DFT results

Calculations on SnGeTe2 (R-3m) with HSE03 yield a theoretical smallest direct gap of 0.431 eV. With r2SCAN+D3(BJ), we obtain for demicheleite-(Cl) (BiClS) (biaxial ε_∥ = +1%, (001) plane) a theoretical smallest direct gap of 2.201 eV. Experimentally, unstrained BiClS (Pnma) has a band gap of 1.89 eV (experimental value quoted from Springer Materials). With r2SCAN, we obtain for rutile O₂Ti (P4₂/mnm) a theoretical smallest direct gap of 2.211 eV. In the lab, it shows a smallest direct gap of 3.2 eV (rutile). With HSE06, we obtain for cubic perovskite Cl₃CsPb a theoretical smallest direct gap of 2.913 eV. Calculations on AlPS₄ (P222) with HSE06@PBE yield a theoretical smallest direct gap of 3.808 eV. Calculations on Ge3Si2 (R3m) (-1.5% biaxial strain in the (100) plane) with PBEsol (remark: doubtful: the gap is so narrow that the bands may be crossed or inverted) yield a theoretical smallest direct gap of 0.448 eV. With HSE06, we obtain for ZrTi3O8 (P-4m2) a theoretical smallest direct gap of 3.606 eV. Calculations on O₆Si₂Ti (C222) with optB88-vdW yield a theoretical smallest direct gap of 4.129 eV. Calculations on Al₂SSe (P3m1) with HSE06 yield a theoretical smallest direct gap of 3.173 eV. With SCAN, we obtain for Ga₂SeTe (R3m) (uniaxial [11̄00] strain of +2.25%, laterally clamped) a theoretical smallest direct gap of 0.464 eV. Experimentally, GaTe0.5Se0.5 (alloy, monoclinic, C2/m) has a band gap of 1.8 eV (nanostructure, photoluminescence). Calculations on F₂HNa₃ (C2/m) (uniaxially strained by +1.6% along [100]) with HSE06@PBE yield a theoretical smallest direct gap of 5.362 eV. With r2SCAN, we obtain for Zr3GeO8 (Immm) (+2% uniaxial strain along [010]) a theoretical smallest direct gap of 2.564 eV. Calculations on HfZrCl8 (P2) with rev-vdW-DF2 yield a theoretical smallest direct gap of 3.493 eV. With r2SCAN, we obtain for MgZrTiO5 (Amm2) a theoretical smallest direct gap of 3.632 eV. With r2SCAN0, we obtain for AlN (P6₃/mmc) (initial structure: NiAs type) a theoretical smallest direct gap of 7.828 eV. In experiments on AlN (F-43m), the smallest direct gap is 5.93 eV (film, spectroscopic ellipsometry). With LDA, we obtain for S₄TiZr (P3̄m1) (biaxial ε_∥ = +1.2%, (0001) plane) a theoretical smallest direct gap of 0.222 eV. With GW (G0W0@PBEsol), we obtain for Ge₄S₂SeTe (Pm) a theoretical smallest direct gap of 0.977 eV. Calculations on GeSb₄Se₈Sn (C2/m) with r2SCAN yield a theoretical smallest direct gap of 0.157 eV. Calculations on Ca₂ClP (P3m1) with HSE06@PBE yield a theoretical smallest direct gap of 2.760 eV. Calculations on C₂PdRb₂ (P3̄m1) with HSE06 yield a theoretical smallest direct gap of 2.366 eV. Experimentally, it has a smallest direct gap of 2.77 eV (powder, diffuse reflectance). With PBE, we obtain for CdPbSe₂ (P3m1) a theoretical smallest direct gap of 1.535 eV. Calculations on CdTe₂Zn (R3m) (1 GPa) with revPBE yield a theoretical smallest direct gap of 0.796 eV. With WC, we obtain for Cu₂GePbS₄ (I4̄) (biaxial ε_∥ = +2.4%, (001) plane) a theoretical smallest direct gap of 0.878 eV. Measurements on unstrained Cu2GePbS4 (P31) find a smallest direct gap of 1.78 eV (powder, diffuse reflectance). Calculations on O₂Zr (Pbcn) (lattice parameters set to TiO₂ values) with B3LYP yield a theoretical smallest direct gap of 6.176 eV. Experimentally, unstrained O2Zr (monoclinic, P21/c) has a smallest direct gap of 5.3 eV (electron energy loss spectroscopy). Calculations on Cs4HgCdTe2 (R-3m) (+2% biaxial strain in the (0001) plane) with HSE06@PBE yield a theoretical smallest direct gap of 2.372 eV. With RPBE, we obtain for Mg₂N₄SiSn (C2) (biaxial ε_∥ = +3.6%, (001) plane) a theoretical smallest direct gap of 2.015 eV. With r2SCAN, we obtain for GeO₂ (I4̄m2) a theoretical smallest direct gap of 4.205 eV. In the lab, GeO2 (rutile, P42/mnm) shows an optical gap of 5.35 eV (direct-allowed transition). With GW (G0W0@PBE), we obtain for zincblende BrCu a theoretical smallest direct gap of 1.303 eV. When it is measured, the band gap is 3.05 eV (zinc blende, 298 K). With HSEsol, we obtain for Pb2STe (Pm) a theoretical smallest direct gap of 0.779 eV. Calculations on O₂SnZn (Pm) (lattice parameters set to CdSnO₂ values) with HSE06@PBE yield a theoretical smallest direct gap of 2.042 eV. Calculations on CaO₂Sr (R3̄m) (uniaxially strained by -2.4% along [0001]) with LDA yield a theoretical smallest direct gap of 3.398 eV. With PBE0@PBE, we obtain for an isolated sheet of GaInSeTe (under an in-plane biaxial strain of +1.2%) a theoretical smallest direct gap of 1.834 eV.